Simulation summary

HfO2 (P42/nmc)
functional: optB88-vdW
cell volume per atom: 11.1 A^3/atom
measured: HfO2 (P21/c): volume 11.53 Å³/atom (diffraction)

ordered Ga0.5Al0.5As0.5Sb0.5 (#25)
functional: GGA-PBEsol
cell volume per atom: 25.7 A^3/atom

Fe3Ag (#221)
functional: EAM (force field)
cell volume per atom: 13.8 A^3/atom

BiAlPAs (#160)
functional: GGA-PBE
cell volume per atom: 27.8 A^3/atom

IrPt2Ni5Si8 (Pm), +1.2% biaxial strain in the (001) plane
functional: GGA-PBEsol
cell volume per atom: 13.1 A^3/atom

Ga3InO6 (Cm)
functional: GGA-PBEsol
remark: doubtful
cell volume per atom: 10.9 A^3/atom

Ti5Nb2C3N4 (R3m), at 4 GPa
functional: SevenNet-0 (machine-learned potential)
cell volume per atom: 10.1 A^3/atom

IrNiGe2 (#11)
functional: vdW-DF-cx
cell volume per atom: 14.8 A^3/atom

KLaTi2O6 (#38)
functional: GGA-PBEsol
cell volume per atom: 11.8 A^3/atom

ordered PtSi0.25Ge0.75 (#6)
functional: SevenNet-l3i5 (machine-learned potential)
cell volume per atom: 16.6 A^3/atom

hexagonal close-packed platinum
functional: PET-OMAD-S (machine-learned potential)
cell volume per atom: 15.1 A^3/atom
measured: Pt (Fm-3m): volume 15.09 Å³/atom (diffraction)

ordered InAs0.5Sb0.5 (#123)
functional: GGA-PBEsol
cell volume per atom: 25.2 A^3/atom